{"formula": "K2PtCl6-type Rb2TeCl6", "xc": "r2SCAN+rVV10", "bulk modulus [GPa]": 18}
{"formula": "ilmenite-type CuVO3", "sg": "R-3", "xc": "r2SCAN+U", "bulk modulus [GPa]": 147}
{"formula": "Cs2Te2", "sg": "Pbam", "xc": "r2SCAN+rVV10", "bulk modulus [GPa]": 16}
{"formula": "ScHf", "sg": "P-6m2", "xc": "r2SCAN meta-GGA", "bulk modulus [GPa]": 82}
{"formula": "Ti3Ir3Al2", "sg": "R3m", "xc": "DFT (PBEsol)", "bulk modulus [GPa]": 210}
{"formula": "LuSb3O9", "sg": "Cc", "xc": "r2SCAN+rVV10", "bulk modulus [GPa]": 102}
{"formula": "chalcopyrite MgGeP2", "xc": "r2SCAN+rVV10", "bulk modulus [GPa]": 73}
{"formula": "Mg2VO3", "sg": "Immm", "xc": "r2SCAN+U", "bulk modulus [GPa]": 173}
{"formula": "La2C2Te", "sg": "C2/c", "xc": "r2SCAN meta-GGA", "bulk modulus [GPa]": 67}
{"formula": "Hf3GaC", "sg": "Cmcm", "xc": "r2SCAN meta-GGA", "bulk modulus [GPa]": 157}
{"formula": "HgCd4Te5", "sg": "I-4", "xc": "r2SCAN+rVV10", "bulk modulus [GPa]": 43}
{"formula": "Na2W2O7", "sg": "Cmc21", "xc": "r2SCAN meta-GGA", "bulk modulus [GPa]": 88}
{"formula": "SrRhGe2", "sg": "Cmcm", "xc": "r2SCAN meta-GGA", "bulk modulus [GPa]": 85}
{"formula": "Co3In2O8", "sg": "C2/m", "xc": "r2SCAN meta-GGA", "bulk modulus [GPa]": 203}
{"formula": "bixbyite La2O3", "experiment": "La2O3 (A-type hexagonal, P-3m1): bulk modulus = 113 GPa", "xc": "r2SCAN+U", "bulk modulus [GPa]": 119}
{"formula": "double perovskite Sr2CuTeO6", "xc": "r2SCAN+U", "bulk modulus [GPa]": 134}
{"formula": "NdGa3(BO3)4", "sg": "R3", "xc": "r2SCAN+rVV10", "bulk modulus [GPa]": 174}
{"formula": "R-MnO2", "experiment": "MnO2 (pyrolusite, P42/mnm): bulk modulus = 260 GPa (isothermal)", "xc": "r2SCAN meta-GGA", "bulk modulus [GPa]": 154}
{"formula": "brucite (Mg(OH)2)", "experiment": "bulk modulus = 42 GPa (brucite)", "xc": "r2SCAN+rVV10", "bulk modulus [GPa]": 61}
{"formula": "cubic Sr2MgWO6", "xc": "r2SCAN meta-GGA", "bulk modulus [GPa]": 146}
{"formula": "stannite Cu2CdSiTe4", "sg": "I-42m", "xc": "r2SCAN meta-GGA", "bulk modulus [GPa]": 54}
{"formula": "HgMoO4", "sg": "I41/a", "xc": "r2SCAN meta-GGA", "bulk modulus [GPa]": 100}
{"formula": "FeSiB", "sg": "Cmcm", "xc": "r2SCAN meta-GGA", "bulk modulus [GPa]": 165}
{"formula": "Cs3ScF6", "sg": "P21/c", "case": "no spin", "xc": "r2SCAN+rVV10", "bulk modulus [GPa]": 34}
{"formula": "NbCoSi", "sg": "Pnma", "xc": "r2SCAN meta-GGA", "bulk modulus [GPa]": 235}
{"formula": "LiAlSeS", "sg": "Pmm2", "xc": "r2SCAN+rVV10", "bulk modulus [GPa]": 50}
{"formula": "CdPtSeO6", "sg": "P-31c", "xc": "r2SCAN+rVV10", "bulk modulus [GPa]": 149}
{"formula": "BaCa2P2", "sg": "P-3m1", "xc": "r2SCAN+rVV10", "bulk modulus [GPa]": 44}
{"formula": "rock-salt HfC", "sg": "Fm-3m", "experiment": "bulk modulus = 242 GPa (room-temperature experiment of Brown et al. 1966)", "xc": "r2SCAN meta-GGA", "bulk modulus [GPa]": 246}
{"formula": "TiNb2C3", "sg": "C2/m", "xc": "r2SCAN meta-GGA", "bulk modulus [GPa]": 296}
{"formula": "ZnGeAsP", "sg": "I212121", "xc": "r2SCAN+rVV10", "bulk modulus [GPa]": 80}
{"formula": "Co2MnSn", "sg": "Fm-3m", "xc": "DFT (PBEsol)", "bulk modulus [GPa]": 195}